Computed values

With LAK, we obtain for LuY in P-3m1 (2 + 2 superlattice) a calculated band gap of 0.0 eV. Calculations on MoWCr2Ni2 in Pmma (2 + 2 superlattice) with DFT (r2SCAN) yield a calculated band gap of 0.0 eV. Calculations on CaCoAuGe2 in I-4m2 with DFT-PBEsol yield a D_calc of 8.213 g/cc, a mean nearest-neighbour (NN) spacing of 2.616 Å, a cell parameter a of 4.138 Å, a c-axis length of 10.42 Å and an average distance d_avg from Ge to the 5 nearest atoms of 2.479 Å. With DFT-PBEsol, we obtain for CuLiBaO2 in P-4m2 (2 + 2 superlattice) an atomic volume of 16 Å3/atom. With DFT-PBEsol, we obtain for Al4PdNiMn2 in Pmmm (2 + 2 superlattice) a formation energy per atom of -0.5 eV atom⁻¹. With LAK, we obtain for PtGeO in Pca21 (remark: doubtful: it includes the strain energy of another functional's geometry) a formation energy per atom of -1.0 eV atom⁻¹. With SevenNet-0 (machine-learned potential), we obtain for BiYO3 in P-3m1 (2 + 2 superlattice) a polycrystalline shear modulus in the Voigt-Reuss-Hill approximation of 32.03 GPa, a VRH-averaged elastic modulus E of 88.65 GPa, a single-crystal elastic constant C11 of 199.5 GPa, a single-crystal elastic constant C12 of 129.3 GPa, a single-crystal elastic constant C13 of 93.21 GPa and a single-crystal elastic constant C33 of 145.3 GPa. With PET-MAD-S 1.6 (machine-learned potential), we obtain for TiHfGe4 in Amm2 a polycrystalline shear modulus in the Voigt-Reuss-Hill approximation of 67.74 GPa, a VRH-averaged elastic modulus E of 167.5 GPa, a ν_H of 0.236, a longitudinal wave velocity of the polycrystalline aggregate of 4.806 km s⁻¹, an aggregate shear-wave velocity V_S of 2.825 km s⁻¹ and a Debye temperature from elastic constants of 363.6 K. Calculations on AlWNb2 in P4/mmm with MS-B86bl (remark: doubtful: it includes the strain energy of another functional's geometry) yield a formation energy per atom of -0.1 eV atom⁻¹. With PET-OMat-S (machine-learned potential), we obtain for V3Mo3RhGa in R-3 (2 + 2 superlattice) an incompressibility of 203 GPa. Calculations on IrGe in Pnma with DFT-PBEsol yield a formation energy per atom of -0.3 eV atom⁻¹. When it is measured, the formation enthalpy is -66.2 kJ/mol, or -0.343 eV per atom (by direct synthesis calorimetry). With DFT (r2SCAN), we obtain for Ni2Rh4WTa in Cm (2 + 2 superlattice) a near-Fermi-level density of states (DOS, window half-width ≈ 0.4 eV) of 0.627 states/eV per atom. Calculations on Ga2CdZnO5 in R3m (1 + 1 superlattice) with DFT-PBEsol yield a hole effective mass (harmonic mean over directions) of 0.739 m_e. Calculations on MoBO4 in I-4 with DFT (r2SCAN) yield a D_calc of 3.345 g/cc, a mean nearest-neighbour (NN) spacing of 1.530 Å, a cell parameter a of 4.681 Å, a c-axis length of 7.735 Å and an average distance d_avg from Mo to the 4 nearest atoms of 1.831 Å. With optB88-vdW, we obtain for hexagonal HfB2 an atomic volume of 10 Å3/atom. Experimentally, HfB2 (P6/mmm) has a volume of 9.90 Å³/atom (diffraction). Calculations on AuHfGeSi in P4/nmm with DFT (r2SCAN) yield a reflectance R at λ = 589 nm of 58.19 %, an index of refraction at 589 nm of 3.207, an optical extinction coefficient at a wavelength of 589 nm of 3.603, an index of refraction at 193 nm of 1.448 and an optical extinction coefficient at a wavelength of 193 nm of 2.415. With DFT (LDA), we obtain for Hg2ZnTeSe2 in Cmc21 (remark: doubtful: it includes the strain energy of another functional's geometry) a formation energy per atom of -0.3 eV atom⁻¹. With DFT (r2SCAN), we obtain for PtNiTi6 in Pm-3 (1 + 1 superlattice) a D_calc of 7.291 g/cc, a mean nearest-neighbour (NN) spacing of 2.523 Å, a cell parameter a of 4.976 Å, an average distance d_avg from Pt to the 12 nearest atoms of 2.793 Å and an average distance d_avg from Ni to the 12 nearest atoms of 2.770 Å. Calculations on a free-standing 2D crystal of TaSe2 (two layers, parallel, Se over Se) with HSE06+D3(BJ) yield a calculated band gap of 0.0 eV. With OFR2, we obtain for Sr4Ag4AsPBi2 in P3m1 (1 + 1 superlattice) a formation energy per atom of -0.7 eV atom⁻¹. With hybrid DFT (HSE06), we obtain for GaPtSi in P4/nmm a calculated band gap of 0.0 eV. Calculations on RhPtV10 in Pmmm (1 + 1 superlattice) with PET-OMat-S (machine-learned potential) yield an incompressibility of 199 GPa. With DFT (r2SCAN), we obtain for CsKRuI6 in F-43m (1 + 1 superlattice) a near-Fermi-level density of states (DOS, window half-width ≈ 0.4 eV) of 0.591 states/eV per atom, a degree of spin polarisation around E_F of -72.11 % and a maximum site-projected spin moment of 1.393 μB. With DFT-PBEsol, we obtain for PtPdYb2Sb2 in P-4m2 (1 + 1 superlattice) a near-Fermi-level density of states (DOS, window half-width ≈ 0.4 eV) of 5.420 states/eV per atom, a polycrystalline shear modulus in the Voigt-Reuss-Hill approximation of 37.19 GPa, a VRH-averaged elastic modulus E of 98.23 GPa, a ν_H of 0.321, a longitudinal wave velocity of the polycrystalline aggregate of 3.629 km s⁻¹ and an aggregate shear-wave velocity V_S of 1.865 km s⁻¹.